Calculated properties

- Al4P2AsSb [P-42m]: PET-OMAD-S (machine-learned potential) elastic constant C44 45.95 GPa, isotropic Poisson ratio (VRH) 0.280, HV (empirical estimate) 5.398 GPa, polycrystalline longitudinal sound velocity 5.952 km s⁻¹, aggregate shear-wave velocity VS 3.289 km s⁻¹, Debye temperature from elastic wave velocities 383.5 K
- CuCo5Se8 [No. 216]: PBEsol average volume per atom 17 Å³ per atom
- Na2TaNbO6 [R3], +3% biaxial strain in the (0001) plane, other dimensions held: r²SCAN calculated VBM–CBM gap 3.2 eV
- Li8PbO6 [R-3], at 2.5 GPa: LDA average electron effective mass 0.72 mₑ
- Pb3ZrTi2O9 [No. 25], (001) plane strained biaxially by +2%, remaining dimensions unchanged: PBEsol total energy per atom referenced to zero strain 9.998 meV per atom, mean in-plane normal stress in the tension-positive convention 5.698 GPa
- Ga5AlN6 [No. 157], -1% [11-20] uniaxial strain: PET-OMat-S (machine-learned potential) total energy per atom referenced to zero strain 1.019 meV per atom, uniaxial stress (+ tensile, − compressive) -2.896 GPa
- LaYAl2O6 [R32], -1.6% biaxial strain in the (0001) plane: MACE-MPA-0 (machine-learned potential) total energy per atom referenced to zero strain 7.914 meV per atom, mean in-plane normal stress in the tension-positive convention -7.457 GPa
- GeSi11 [No. 115], (001) plane strained biaxially by +2.4%: revPBE total energy per atom referenced to zero strain 11.62 meV per atom, mean in-plane normal stress in the tension-positive convention 3.587 GPa
- Ca2AuAg [No. 225]: PBE calculated VBM–CBM gap 0.0 eV
- Ge5Si3 [No. 8], (001) plane strained biaxially by -3%: PET-OMAD-S (machine-learned potential) average volume per atom 21 Å³ per atom
- CuSiO3 (copper(II) metasilicate) [No. 31], at 0.5 GPa: LDA near-Fermi-level density of states (DOS, window half-width ≈ 0.2 eV) 0.333 states/eV per atom
- anatase TiO2 [I41/amd], -2.25% uniaxial strain along [001]: GFN1-xTB (tight binding) (remark: without LO-TO splitting) highest-frequency Γ mode without LO–TO splitting 529 cm^-1; vs expt.: unstrained TiO2 (anatase, I41/amd): highest zone-centre phonon = 639 cm⁻¹ (powder, Raman)
- Nb3Si [No. 82], (001) plane strained biaxially by -0.75%: SevenNet-0 (machine-learned potential) average volume per atom 17 Å³ per atom; vs expt.: unstrained Nb3Si (Pm-3m): volume = 18.79 Å³/atom (diffraction)
- FeVSi2 [P21]: WC (remark: doubtful: it includes the strain energy of another functional's geometry) formation energy -0.5 eV per atom
- Fe6CoNi [No. 123]: MACE-MPA-0 (machine-learned potential) B0 196 GPa
- LaRh2InPb [No. 107]: PBEsol near-Fermi-level density of states (DOS, window half-width ≈ 0.2 eV) 0.587 states/eV per atom